DFT results

compound & symmetry & system & experimental value & theory & remark & result \\
\hline
Li2WCo3O8 & Cc & - & - & PBE+U & - & lattice constant a 5.868 Å; lattice constant b 10.33 Å; lattice constant c 9.778 Å; β of the conventional cell 90.00 ° \\
VPtSSe$_3$ & P3m1, trigonal & - & - & r²SCAN+D3(BJ) & - & magnetic moment 0.2 μB per atom \\
GaAl$_2$InO$_6$ & R3, rhombohedral & +1.5% shear strain between [1-100] and [0001] & - & GLLB-SC & - & computed band gap 5.7 eV \\
BiTaTe$_4$ & P-6m2, hexagonal & - & - & rev-vdW-DF2 & - & formation energy -0.1 eV per atom \\
InGaTe$_2$ & P-3m1, trigonal & - & - & PBE+D3(BJ) & without LO-TO splitting & highest zone-center phonon 244 cm⁻¹ \\
Zr2FePt3 & R-3m & - & - & MACE-MPA-0 (machine-learned potential) & - & volume 17 Å³ per atom \\
HgZn$_3$Se$_2$Te$_2$ & Pmm2, orthorhombic & - & - & PBEsol & doubtful: the gap is so narrow that the bands may be inverted & electron effective mass 0.04 electron masses \\
Sr$_4$NiMoO$_8$ & Cmmm, orthorhombic & - & - & PBE+U & - & volume 14 Å³ per atom \\
PtPd2NiSi4 & Pm & at 4.5 GPa & - & PBEsol & - & lattice constant a 5.414 Å; lattice constant b 3.443 Å; lattice constant c 5.860 Å; density 8.801 g/cm³; mean distance to the nearest neighbour 2.359 Å; shortest distance from Pd to its first shell of neighbours 2.389 Å \\
BiTiO$_3$ & P4mm, tetragonal & - & - & PBEsol & - & density 8.091 g/cm³; mean distance to the nearest neighbour 2.011 Å; lattice constant a 3.946 Å; lattice constant c 4.018 Å; mean distance from the Ti site to its 6 nearest neighbours 2.006 Å \\
w-BN & P63mc & - & BN (F-43m): volume 5.91 Å³/atom (diffraction) & MACE-MPA-0 (machine-learned potential) & - & volume 6 Å³ per atom \\
HfGe$_2$ & Fddd, orthorhombic & - & - & PBEsol & - & density 10.37 g/cm³; mean distance to the nearest neighbour 2.704 Å; lattice constant a 5.187 Å; lattice constant b 8.815 Å; lattice constant c 9.068 Å; mean distance from the Hf site to its 10 nearest neighbours 2.869 Å \\
SnGe$_2$Se$_3$ & P-3m1, trigonal & - & - & PBEsol & - & formation energy -0.3 eV per atom \\
W$_2$SSe$_3$ & - & freestanding sheet & - & PW91 & doubtful & electron affinity 3.6 eV \\
YScAlInN$_4$ & Cm, monoclinic & +2.4% uniaxial strain along [001] & - & rSCAN & doubtful & hole mass (harmonic mean over directions) 0.573 m_e \\
orthorhombic BaTiO$_3$ & - & +1% uniaxial strain along [010] & unstrained BaTiO3 (P4mm): smallest direct gap 3.05 eV (298 K, optical absorption) & GW (G₀W₀@PBE) & - & computed smallest direct gap 4.717 eV \\